GGA-PBEsol gives monoclinic sodium palladium nickel oxide (Na$_{2}$PdNiO$_{4}$) (P2/m, monoclinic) (magnetic configuration: parallel) a lattice parameter a of 5.330 Å, a b lattice parameter of 3.057 Å, a c-axis lattice parameter of 5.476 Å, a calculated density of 5.417 g/cm^3 and an avg. NN distance r$_{NN}$ of 2.115 Å. r²SCAN predicts that orthorhombic gold tin bismuth antimonide (Au$_{6}$Sn$_{2}$Bi$_{3}$Sb) (Amm2, orthorhombic) (under uniaxial strain of +0.8% in the [001] direction) has a lattice parameter a of 5.783 Å, a b lattice parameter of 5.778 Å, a c-axis lattice parameter of 17.63 Å, a calculated density of 12.22 g/cm^3, an avg. NN distance r$_{NN}$ of 2.863 Å and a minimum first-shell distance around Bi of 2.865 Å. r²SCAN predicts that cubic intermetallic ZrPt$_{2}$In (Fm$\bar{3}$m, cubic) has a lattice parameter a of 6.614 Å, a calculated density of 13.69 g/cm^3 and an avg. NN distance r$_{NN}$ of 2.864 Å. r²SCAN gives tetragonal TaVSi$_{2}$As$_{2}$ (P4mm, tetragonal) (+3.6% equibiaxial strain in (110)) a lattice parameter a of 3.489 Å, a c-axis lattice parameter of 7.945 Å, a calculated density of 7.527 g/cm^3, an avg. NN distance r$_{NN}$ of 2.554 Å, a minimum first-shell distance around V of 2.594 Å and a longest V–X distance (X = first-shell neighbor) of 2.851 Å. r2SCAN+rVV10 predicts that tetragonal PbSnO$_{2}$Br$_{2}$ (P4mm, tetragonal) has a lattice parameter a of 3.786 Å, a c-axis lattice parameter of 8.536 Å, a calculated density of 7.027 g/cm^3 and an avg. NN distance r$_{NN}$ of 2.513 Å. In experiments on SrTe (rock-salt, Fm-3m) at ambient pressure, the density is 4.83 g/cm³. HSE gives CsCl-type SrTe (Pm-3m) (at 3 GPa) a lattice parameter a of 3.977 Å, a calculated density of 5.683 g/cm^3, an avg. NN distance r$_{NN}$ of 3.444 Å, a minimum first-shell distance around Te of 3.444 Å, a longest Te–X distance (X = first-shell neighbor) of 3.444 Å and a volume change of -6.566 %. r²SCAN predicts that rhombohedral intermetallic AgZnIn$_{2}$ (R$\bar{3}$m, rhombohedral) has a lattice parameter a of 3.287 Å, a c-axis lattice parameter of 26.45 Å, a calculated density of 8.106 g/cm^3 and an avg. NN distance r$_{NN}$ of 2.900 Å. r2SCAN+rVV10 gives rhombohedral SbInPAs (R3m, rhombohedral) (under 1 GPa pressure) a lattice parameter a of 4.051 Å, a c-axis lattice parameter of 24.68 Å, a calculated density of 4.864 g/cm^3, an avg. NN distance r$_{NN}$ of 2.600 Å, a minimum first-shell distance around In of 2.468 Å and a longest In–X distance (X = first-shell neighbor) of 2.772 Å. r²SCAN gives orthorhombic titanium tantalum germanide (TiTa$_{2}$Ge$_{6}$) (C222, orthorhombic) (under uniaxial strain of +0.8% in the [001] direction) a lattice parameter a of 4.929 Å, a b lattice parameter of 8.558 Å, a c-axis lattice parameter of 6.820 Å, a calculated density of 9.762 g/cm^3, an avg. NN distance r$_{NN}$ of 2.671 Å and a minimum first-shell distance around Ge of 2.662 Å. Measurements on CuWO3F2 (P21/m) find a = 5.223, b = 9.599, c = 3.67 Å (cell quoted from ICSD 60759, on the paper's own axes). r²SCAN gives monoclinic CuWO$_{3}$F$_{2}$ (P2$_{1}$/m, monoclinic) (under 16 GPa pressure) a lattice parameter a of 3.617 Å, a b lattice parameter of 9.059 Å, a c-axis lattice parameter of 5.021 Å, a calculated density of 7.139 g/cm^3, an avg. NN distance r$_{NN}$ of 1.836 Å and a minimum first-shell distance around O of 1.751 Å. GGA-PBEsol gives monoclinic intermetallic Fe$_{4}$Co (C2/m, monoclinic) a lattice parameter a of 11.54 Å, a b lattice parameter of 3.958 Å, a c-axis lattice parameter of 2.427 Å, a calculated density of 8.543 g/cm^3, an avg. NN distance r$_{NN}$ of 2.418 Å and a cell angle beta (conventional cell) of 98.03 deg. As measured, C22H12N2O2S (P-1) has a = 7.175, b = 10.612, c = 10.682 Å (173.1 K, X-ray diffraction, on the paper's own axes). rVV10 gives triclinic C$_{22}$H$_{12}$N$_{2}$O$_{2}$S (P$\bar{1}$, triclinic) a lattice parameter a of 7.109 Å, a b lattice parameter of 10.51 Å, a c-axis lattice parameter of 10.60 Å, a calculated density of 1.581 g/cm^3, an avg. NN distance r$_{NN}$ of 1.207 Å and a minimum first-shell distance around H of 1.082 Å. r²SCAN gives Mg2Hf2Pt4SbAs3 (C2) (-2.4% biaxial strain in the (001) plane) a lattice parameter a of 8.482 Å, a b lattice parameter of 12.09 Å, a c-axis lattice parameter of 6.129 Å, a calculated density of 11.10 g/cm^3, an avg. NN distance r$_{NN}$ of 2.620 Å and a minimum first-shell distance around Mg of 2.605 Å. r²SCAN predicts that tetragonal intermetallic FeCo$_{3}$Zn$_{4}$ (P4/mmm, tetragonal) (-1.5% equibiaxial strain in (001)) has a lattice parameter a of 2.576 Å, a c-axis lattice parameter of 14.58 Å, a calculated density of 8.481 g/cm^3, an avg. NN distance r$_{NN}$ of 2.564 Å, a minimum first-shell distance around Zn of 2.559 Å and a longest Zn–X distance (X = first-shell neighbor) of 2.619 Å. HSE predicts that trigonal ordered Zn$_{0.875}$Hg$_{0.125}$Se$_{0.875}$Te$_{0.125}$ (P3m1, trigonal) (under uniaxial strain of +2% in the [0001] direction) has a lattice parameter a of 4.082 Å, a c-axis lattice parameter of 27.56 Å, a calculated density of 5.590 g/cm^3, an avg. NN distance r$_{NN}$ of 2.510 Å, a minimum first-shell distance around Zn of 2.482 Å and a longest Zn–X distance (X = first-shell neighbor) of 2.681 Å. Experiment gives SiC (R3m) a = 3.08, c = 188.9 Å (75R) and a density of 3.21 g/cm³ (84R). HSE predicts that 84R-SiC (R3m) has a lattice parameter a of 3.073 Å, a c-axis lattice parameter of 211.1 Å, a calculated density of 3.238 g/cm^3 and an avg. NN distance r$_{NN}$ of 1.882 Å.